## monoclinic KClO3
DFT-PBEsol results
volume: 17.4 Å^3/atom
experimental value: volume 17.05 Å³/atom (diffraction)

## Br1 Fe1 O5 Te2 (space group P21/c)
PBE+D3 results
remark: D3 may have made this false
volume: 16.8 Å^3/atom
experimental value: volume 16.67 Å³/atom (291 K, diffraction)

## orthorhombic SnS (space group Pnma)
HSE06+D3 results
volume: 23.1 Å^3/atom
experimental value: volume 24.54 Å³/atom (diffraction)

## TlCuSe2 (thallium copper selenide) (space group I-42d)
optB88-vdW results
volume: 26.6 Å^3/atom
experimental value: volume 24.81 Å³/atom (diffraction)

## Ce7Ni3 intermetallic (space group P63mc)
rVV10 results
volume: 24.7 Å^3/atom

## orthorhombic PtGe
DFT-HSE06 results
volume: 16.3 Å^3/atom
experimental value: volume 16.14 Å³/atom (diffraction)

## Ba5Nb4O15 (barium niobium oxide) (space group P-3m1)
B3LYP results
volume: 14.8 Å^3/atom
experimental value: volume 14.28 Å³/atom (298 K, diffraction)

## β-SrCN2
vdW-DF2 results
volume: 17.9 Å^3/atom
experimental value: volume 17.12 Å³/atom (293 K, diffraction)

## Mn3Si (space group Fm-3m)
revTPSS results
volume: 10.9 Å^3/atom
experimental value: volume 11.67 Å³/atom (diffraction)

## Ba2ZnV2O8 (barium zinc vanadium oxide) (space group P21/c)
HSE06+D3 results
volume: 14.7 Å^3/atom
experimental value: volume 15.12 Å³/atom (diffraction)

## Tb3Fe5O12 (space group Ia-3d)
DFT-r2SCAN results
volume: 11.8 Å^3/atom
experimental value: volume 12.02 Å³/atom (diffraction)

## tetragonal CsAuCl3 perovskite (space group I4/mmm)
r2SCAN+D3 results
volume: 29.6 Å^3/atom
experimental value: volume 30.49 Å³/atom (diffraction)

## szomolnokite (FeSO4·H2O)
revTPSS results
volume: 10.5 Å^3/atom
experimental value: volume 10.10 Å³/atom (113 K, diffraction)

## rocksalt RbH (space group Fm-3m)
PBE+D3 results
volume: 26.2 Å^3/atom
experimental value: volume 27.35 Å³/atom (298 K, diffraction)

## rhombohedral CrBr3
BLYP results
remark: it relaxed far from the starting structure
volume: 53.5 Å^3/atom
experimental value: volume 25.74 Å³/atom (diffraction)

## tetragonal BaWO4
DFT-PBE results
volume: 17.4 Å^3/atom

## I1 Sb1 Se1 (space group Pnma)
MS2 results
volume: 32.8 Å^3/atom
experimental value: volume 31.15 Å³/atom (diffraction)

## pyrophanite (MnTiO3) (space group R-3)
r2SCAN+D3 results
remark: D3 may have made this false
volume: 10.9 Å^3/atom
experimental value: volume 10.89 Å³/atom (diffraction)

## FeBr2 (iron bromide) (space group P-3m1)
revPBE results
remark: it relaxed far from the starting structure
volume: 36.0 Å^3/atom
experimental value: volume 25.63 Å³/atom (293 K, diffraction)

## filled skutterudite PrRu4P12
r2SCAN, at 300 K with vibrations results
volume: 15.6 Å^3/atom

## PrLuSe3 (space group Cmcm)
BEEF-vdW results
volume: 27.1 Å^3/atom
experimental value: volume 25.67 Å³/atom (193 K, diffraction)

## CrB-type ZrNi
MS2 results
volume: 16.4 Å^3/atom
experimental value: volume 16.65 Å³/atom (diffraction)

## α-MgH2
vdW-DF2 results
volume: 10.3 Å^3/atom
experimental value: volume 10.27 Å³/atom (diffraction)

## schreibersite (Fe3P)
HSEsol results
volume: 11.6 Å^3/atom